First-principles data

MnRu11C4 [Amm2] | PBE | largest spin moment on one atom 2.590 μB
monoclinic CCr2NNbRu [Pm, No. 6] | r²SCAN | density of states within about 0.4 eV of the Fermi level 0.618 states/eV per atom
rhombohedral Al2Bi2Ga3N3 [R3m, No. 160] | MACE-MPA-0 (machine-learned potential) (remark: without LO-TO splitting) | top optical phonon 523 cm-1
rhombohedral Al2GaN6Sc3 [R3, No. 146] | PBEsol | volume 12.4 Å³/atom
trigonal MnNbPSb [P3m1, No. 156], at p = 2 GPa | AM05 | net moment 0.46 μB/atom
orthorhombic PbSSeZn [Pmm2, No. 25] | PET-OMAD-S (machine-learned potential) (remark: without LO-TO splitting) | top optical phonon 320 cm-1
TaVC2 [R-3m] | PBE | volume 10.2 Å³/atom
BiIn2SbTe6, 2D slab, -2% uniaxial strain along the shortest lattice vector | PBEsol (remark: doubtful) | electron affinity 5.00 eV
trigonal AuB2C2In [P-3m1, No. 164], at p = 3 GPa | PBEsol | volume 11.0 Å³/atom
γ-copper monochloride, [001] axis strained uniaxially by +2% | PBEsol | energy relative to the unstrained cell 0.387 meV/atom | uniaxial stress, positive in tension 0.358 GPa
trigonal AlAs2Ga2Sb [P3m1, No. 156] | MACE-MPA-0 (machine-learned potential) | elastic constant C44 24.09 GPa
rhombohedral Al2LaO6Y [R32, No. 155] | SCAN | calculated smallest direct gap 5.215 eV
FeCoPtNi [Pmmm] | PET-OMat-S (machine-learned potential) | energy of formation -0.15 eV/atom
Ruddlesden–Popper Ag2La2O10Ti3, at p = 10 GPa | PET-OMat-S (machine-learned potential) | volume 12.0 Å³/atom; vs experiment: Ag2La2O10Ti3 (I4/mmm) at ambient pressure: volume 12.43 Å³/atom (diffraction)
W2Re2S7Se [P3m1] | PBE (remark: doubtful: it includes the strain energy of another functional's geometry) | energy of formation -0.52 eV/atom
BaSrZrNbO6 [P4mm] | SevenNet-0 (machine-learned potential) | energy of formation -3.00 eV/atom
orthorhombic Pt3Zn5 [Pmm2, No. 25] | MACE-MPA-0 (machine-learned potential) | shear modulus (Hill average) 37.27 GPa | Young's modulus (Hill average) 102.3 GPa | Poisson's ratio (Hill average) 0.372 | longitudinal speed of sound in a polycrystal 3.771 km/s | transverse speed of sound in a polycrystal 1.703 km/s | elastic Debye temperature 233.2 K
gamma-NOTa, (001)-plane biaxial strain: -0.8% | PBEsol | energy relative to the unstrained cell 2.816 meV/atom | mean in-plane stress, positive in tension -3.950 GPa
rhombohedral CdHg4InSr2 [R-3m, No. 166], [1-100] axis strained uniaxially by -0.8% | PET-MAD-S 1.6 (machine-learned potential) | volume 26.4 Å³/atom
Ga5ScN6 [R3] | r²SCAN (remark: without LO-TO splitting) | top optical phonon 694 cm-1
InGaAsSb [P3m1] | PET-OMat-S (machine-learned potential) | energy of formation -0.19 eV/atom
trigonal CGe4Sn3 [P3m1, No. 156] | r²SCAN (remark: doubtful) | density of states within about 0.2 eV of the Fermi level 0.081 states/eV per atom
trigonal AlGa2In3N6 [P31m, No. 157] | PET-OMAD-S (machine-learned potential) | energy of formation -0.38 eV/atom
BiCo3F12 [Im-3m] | r²SCAN | net moment 0.25 μB/atom